DFT results

| formula | symmetry | case | measured | theory | result |
|---|---|---|---|---|---|
| wulfenite (PbMoO4) | I41/a | - | - | hybrid DFT (HSE06) | theoretical smallest direct gap 3.88 eV; theoretical SOC-corrected band gap 3.59 eV |
| olivine-type beryllium aluminium oxide | - | - | band gap 9.0 eV (approximate value), density 3.72 g/cm³ (chrysoberyl) | hybrid DFT (HSE06) | theoretical smallest direct gap 8.38 eV; density 3.72 g/cc; E_compound − E_competing phases -17 meV/atom |
| monoclinic Ca2AlVO6 | P2_1/c, No. 14 | - | - | r2SCAN+U | density 4.11 g/cc; E_compound − E_competing phases 43 meV/atom |
| orthorhombic BaCaLa2O2F6 | Pmma, No. 51 | - | - | DFT (r2SCAN) | proportion of the positive part of the thermal expansion coefficient α at 300 K cancelled by phonons with Grüneisen parameter γ < 0, from the r2SCAN functional 0.00 %; orientationally averaged coefficient of linear thermal expansion αL at 300 K from fully quasiharmonic r²SCAN calculations 19.2 ×10⁻⁶ K⁻¹; abs(mean αL − 17 × 10⁻⁶/K) at 300 K (r²SCAN) 0.2 ×10⁻⁶ K⁻¹ |
| hexagonal HgNbHS2 | P-6m2, No. 187 | - | - | hybrid DFT (HSE06) | theoretical smallest direct gap 0.63 eV |
| tetragonal copper indium ditelluride (CuInTe2) | P-4m2, No. 115 | temperature: 300 | CuInTe2 (I-42d): thermal conductivity 5.9 W/(m K) (300 K, less the electrons' part, lattice part), thermal conductivity 5.64 W/(m K) (polycrystal, 295 K, less the electrons' part, laser flash) | Boltzmann equation in PET-MAD, on a structure that the potential relaxed and DFT didn't | relative coherence contribution to the lattice thermal conductivity at 300 K (BTE, machine-learned potential) 0.45 %; four-phonon scattering fraction for heat-carrying phonons at 300 K (BTE, MLIP) 20.6 %; cutoff MFP giving half of the total lattice thermal conductivity at 300 K by the BTE with a machine-learned force field 120.3 nm; a-axis lattice thermal conductivity at 300 K (BTE, machine-learned potential) 10.31 W/m-K; BTE-calculated LTC along the b axis at 300 K using a machine-learning force field (MLFF) 10.31 W/m-K; lattice thermal conductivity along the c axis at 300 K (BTE, MLIP) 8.50 W/m-K |
| orthorhombic iron(IV) fluoride (FeF4) | Fdd2, No. 43 | gap: HSE06, wavelength: 193, thickness: 500 | - | r2SCAN+U with independent particles and HSE06's gap, at long wavelengths | zero-frequency IPA refractive index n(0) 1.81; Δn(ω→0) in the IPA 0.163 |
| 3C-carborundum | F-43m, No. 216 | temperature: 300 | thermal conductivity 4.9 W/(cm K) (β) | DFT (r2SCAN) | c-axis lattice thermal conductivity at 300 K from the Boltzmann transport equation with r2SCAN 491.76 W/m-K |